Calculated properties

LDA run on Zr₂Sn₂S₇Se (P3m1) finished: computed band gap = 0.6 eV
HSE06 run on Mg₆Te₅Se (C2/m), under uniaxial strain of -3.6% in the [010] direction, other dimensions fixed finished: computed band gap = 1.0 eV
HSE06 run on Mn₂Pd₄InSb (R-3m) finished: computed band gap = 0.0 eV
rVV10 run on C₁₈H₁₀S₄ (P-1) finished: computed band gap = 0.9 eV
HSE06 run on K2TiBr4I2 (C2/m) finished: computed band gap = 2.4 eV
BLYP run on CaMnIrGe₂ (I-4m2) finished: computed band gap = 0.0 eV
PBEsol run on In₆GaP₆Sb (R3m) finished: computed band gap = 0.0 eV
HSE06 run on SrMgSi (Pnma), under uniaxial strain of +2% in the [100] direction, other dimensions fixed finished: computed band gap = 0.4 eV
r2SCAN+SOC run on W₄Mo₃ (R-3m) finished: computed band gap = 0.0 eV
DD-RSH-CAM run on GaAl₃P₂As₂ (Cmm2) finished: computed band gap = 2.0 eV
HSE06 run on CoRhCl₆ (R-3), under 6 GPa finished: computed band gap = 0.0 eV
r²SCAN run on In₃Al₂N₄As (Imm2), +0.8% (001) biaxial strain finished: computed band gap = 0.0 eV
HSE06 run on Al₂SiO₅ (Cmcm) finished: computed band gap = 7.7 eV; vs lab value: Al2SiO5 (Pnma): band gap 9.1 eV (single crystal, XPS valence edge plus core-level electron energy loss onset)
vdW-DF-C09 run on Mo4CrMn3 (P4/mmm) finished: computed band gap = 0.0 eV
HSE06 run on RbAg₂AuSe₂ (C2/m) finished: computed band gap = 2.5 eV
PBEsol run on Cu₄AlInS₆ (Cm), -2% axial strain in the [001] direction finished: computed band gap = 0.0 eV
TASK run on Fe₃InSn₂ (P6/mmm) (remark: not the ground state) finished: computed band gap = 0.0 eV
HSE06 run on Pd₃Al (Pm-3m) finished: computed band gap = 0.0 eV
HSE06 run on LaCuGa (P6₃/mmc) finished: computed band gap = 0.0 eV
PBEsol run on TaMo₄ (C2/m) finished: computed band gap = 0.0 eV
HSE06 run on Sn₂TiO₄ (P4₂/mbc), under uniaxial strain of +3% in the [110] direction, other dimensions fixed finished: computed band gap = 2.1 eV; vs lab value: unstrained Sn2TiO4 (P42/mbc): band gap 1.5 eV (powder, surface photovoltage spectroscopy)
HSE06 run on V₂W₂Mo₃ (C2/m) finished: computed band gap = 0.0 eV
WC run on HfZrTi2O8 (P422) finished: computed band gap = 2.9 eV
HSE06 run on BaZnSi (P6₃/mmc), +2.4% (10-10) biaxial strain finished: computed band gap = 0.0 eV